Computed values

Task: estimate the r2SCAN result for CdPb2TeSe2 (C2, No. 5).
Answer: mean atomic volume 29 Å³/atom

Task: estimate the r2SCAN result for Pb2Rh (I4/mcm, No. 140).
Answer: mean atomic volume 22 Å³/atom
Measurements on Pb2Rh (I4/mcm) find a volume of 21.64 Å³/atom (diffraction).

Q: What does LDA give for rock-salt hafnium nitride?
A: The mean atomic volume is 11 Å³/atom.
Experiment gives HfN (Fm-3m) a volume of 11.53 Å³/atom (diffraction).

Task: estimate the SevenNet-l3i5 (machine-learned potential) result for beta-TaNO.
Answer: mean atomic volume 11 Å³/atom
Experiment gives it a volume of 10.76 Å³/atom (diffraction).

Q: What does optPBE-vdW give for AlAgTeSe (I212121, No. 24)?
A: The mean atomic volume is 29 Å³/atom.

Q: What does PBEsol give for Pt2CaGeSi (P4/nmm, No. 129)?
A: The mean atomic volume is 18 Å³/atom.

Task: estimate the r2SCAN result for InBa (Cmcm, No. 63).
Answer: mean atomic volume 36 Å³/atom

Task: estimate the SevenNet-l3i5 (machine-learned potential) result for Al8N4AsP3 (Cm, No. 8).
Answer: mean atomic volume 15 Å³/atom

Q: What does r2SCAN give for ordered In1.5Ga0.5AlN2P (C2, No. 5)?
A: The mean atomic volume is 16 Å³/atom.

Task: estimate the PET-MAD-S 1.6 (machine-learned potential) result for CsRbTlCl5 (Imm2).
Answer: mean atomic volume 35 Å³/atom

Q: What does PBEsol give for Cu8Li (C2/m, No. 12)?
A: The mean atomic volume is 11 Å³/atom.

Q: What does PBEsol give for ReRa2AgS6 (Fm-3m, No. 225)?
A: The mean atomic volume is 23 Å³/atom.